Compound, Symmetry, System, Method, Result, measured
Be3Co, I4/mmm, -, r2SCAN meta-GGA, mass density 4.29 g/cm^3; E_compound − E_competing phases -42 meV per atom; cohesive energy 4.25 eV atom⁻¹; DOS at EF 0.10 per eV per atom, -
rocksalt BaTe, -, -, HSE06 hybrid DFT, calculated direct gap Eg^dir 2.75 eV, -
Al3BaSi, I4mm, -, r2SCAN meta-GGA, E_f -0.28 eV atom⁻¹, -
Bi2O5, C2/c, -, derived from the RPA on formation and cohesion (on r²SCAN's orbitals), formation energy per oxygen atom in the random phase approximation -1.00 eV, -
ZrCu5, F-43m, -, r2SCAN meta-GGA, volume per atom 13.3 Å³/atom, -
AgInTe3Zn, C222_1, -, HSE06 hybrid DFT, calculated direct gap Eg^dir 1.27 eV, -
O21Sr3Ta2Ti6, P6_3/mcm, -, r²SCAN+U, mass density 5.22 g/cm^3; E_compound − E_competing phases 84 meV per atom; DOS at EF 0.31 per eV per atom, -
Ba5Bi2O2, C2/m, -, r²SCAN+rVV10, mass density 6.13 g/cm^3; E_compound − E_competing phases 89 meV per atom; cohesive energy 4.32 eV atom⁻¹, -
Ta2Si, I4/mcm, (211) surface, r2SCAN meta-GGA, electron work function 4.39 eV, -
Cs3OBr, P63/mmc, -, r²SCAN+rVV10, mass density 4.57 g/cm^3; E_compound − E_competing phases -33 meV per atom; cohesive energy 2.91 eV atom⁻¹, -
AgAsGa2Se2, I-4m2, -, AFQMC on the volume (with the RPA's size correction), AFQMC bulk modulus 64 GPa; AFQMC equilibrium volume 23.92 Å³/atom; AFQMC volume correction 0.2 %, -
CrNbO4, I4_1md, -, r²SCAN+U, calculated direct gap Eg^dir 2.30 eV; bandgap calculated with spin–orbit coupling (SOC) 2.27 eV, "CrNbO4 (alloy, P42/mnm): band gap 2.39 eV (UV-vis diffuse reflectance)"
SrAl2S4, Cccm, -, r2SCAN meta-GGA, calculated E_gap 4.36 eV, -
(121) NSc3Zn surface, Imma, -, r2SCAN meta-GGA, electron work function 2.53 eV, -
sarcopside-type Ni3O8P2, P2_1/c, -, r²SCAN+U+rVV10, calculated E_gap 3.98 eV, "band gap 4.74 eV (powder, diffuse reflectance)"
W3O8, Cmmm, (100) surface, r2SCAN meta-GGA, specific surface energy 0.63 J/m^2, -
(100) schafarzikite-type NiO4Sb2 surface, -, -, r²SCAN+U, specific surface energy 0.49 J/m^2, -
Mg2Si, Fm-3m, -, the relaxation of a second structure type (r²SCAN), DFT energy gap shift ΔEg on conversion to the rutile-type polymorph -0.44 eV; volume change on transformation to the rutile structure 15.6 %, -
BH5Na2, R3m, -, r2SCAN meta-GGA, weight fraction released as H2 in the first step 3.53 %, -
FeO, C2/c, -, r²SCAN+U+rVV10, E_f -1.45 eV atom⁻¹, "FeO (Fm-3m): formation enthalpy -272 kJ/mol (powder, tabulated thermochemical value)"
BaBS3, P21/c, -, r2SCAN meta-GGA, rigidity modulus 8 GPa; elastic modulus 21 GPa, -
LiSi2N3, Cmc21, -, "diffusion Monte Carlo on cohesion (with LDA's fixed nodes, against r²SCAN)", DMC correction to E_coh 0.08 eV atom⁻¹, -
Zr2NbC3, Immm, -, r2SCAN meta-GGA, magnetic moment 0.00 μB/atom, -
ilmenite NaO3Sb, -, -, r2SCAN meta-GGA, rigidity modulus 41.9 GPa; elastic modulus 108 GPa, -
Al2O9V4, P-3c1, -, HSE06 hybrid DFT, calculated direct gap Eg^dir 2.38 eV; mass density 4.66 g/cm^3; E_compound − E_competing phases 30 meV per atom, -
YGa3S6, R-3, -, "a photovoltaic cell's simulation (drift-diffusion, with HSE06's gap and AMSET on r²SCAN's bands)", optical-to-electrical conversion efficiency under 638 nm laser irradiation 0.00 %, -
BeGaPSe, R3m, -, r2SCAN meta-GGA, mass density 4.13 g/cm^3; E_compound − E_competing phases 48 meV per atom; cohesive energy 3.82 eV atom⁻¹, -
(112) FePd6Ta surface, P4/mmm, -, r2SCAN meta-GGA, electron work function 4.85 eV, -
GeInO3, P-31m, -, r2SCAN meta-GGA, rigidity modulus 48 GPa; elastic modulus 126 GPa, -
AgHgSe3Tl, Cm, -, r²SCAN+rVV10, volume per atom 28.8 Å³/atom, -
CoH6La2, Fm-3m, -, r2SCAN meta-GGA, calculated E_gap 0.00 eV, -
FeRh3Zr8, C222, -, r2SCAN meta-GGA, volume per atom 19.7 Å³/atom, -